DFT-LDA run on cubic SrTiO3 (space group Pm-3m), +4.5% biaxial strain in the (001) plane finished: cell volume per atom = 12.3 A^3/atom [observed: unstrained SrTiO3 (Pm-3m): volume 11.91 Å³/atom (diffraction)]
PET-OMAD-S (machine-learned potential) run on Zn3In2Si3N8 (space group Pm) finished: cell volume per atom = 11.6 A^3/atom
DFT-LDA run on Al3B5N8 (space group Pmm2), at 1 GPa finished: theoretical minimum direct band gap = 3.036 eV
GGA-PBEsol run on wurtzite magnesium oxide, under biaxial strain of +2.25% in the (0001) plane (remark: doubtful: it relaxed to a cell whose proportions differ from the given one's by over 8%) finished: cell volume per atom = 10.6 A^3/atom [observed: unstrained MgO (Fm-3m): volume 9.34 Å³/atom (296 K, diffraction)]